Computed values

Q: What does LAK give for LuPSeZr [#160]?
A: The volume is 21.3 Å³ per atom.

Q: What does HSE06 give for C2Ti3 [#167]?
A: The volume is 11.7 Å³ per atom.

Task: estimate the MS-PBEl result for CoIr3S4Sb4 [#146].
Answer: volume 18.0 Å³ per atom

Task: estimate the PET-MAD-S 1.6 (machine-learned potential) result for Si2Y2Zn [#71].
Answer: volume 20.2 Å³ per atom

In experiments on CdO (Fm-3m), the volume is 12.94 Å³/atom (diffraction).
Q: What does PET-OMAD-S (machine-learned potential) give for CdO [#176]?
A: The volume is 19.5 Å³ per atom.

Task: estimate the SG4 result for Zn2GeSiN4 [Pm].
Answer: volume 10.9 Å³ per atom

Task: estimate the BEEF-vdW result for CGe3HfPbSi2 [#8].
Answer: volume 21.6 Å³ per atom

Task: estimate the PBEsol result for YNiB2 [Amm2].
Answer: volume 13.3 Å³ per atom

Q: What does PBEsol give for Pb4Ge3Sn [R3m]?
A: The volume is 33.1 Å³ per atom.

Experimentally, Au2Nb (P6/mmm) has a volume of 16.89 Å³/atom (diffraction).
Q: What does sX-LDA give for Au2Nb [#191]?
A: The volume is 16.8 Å³ per atom.

Task: estimate the PBEsol result for CdCu2Se2SnTe2 [#42].
Answer: volume 26.6 Å³ per atom

Q: What does PET-OMat-S (machine-learned potential) give for AlIn5P4Sb2 [#156]?
A: The volume is 28.5 Å³ per atom.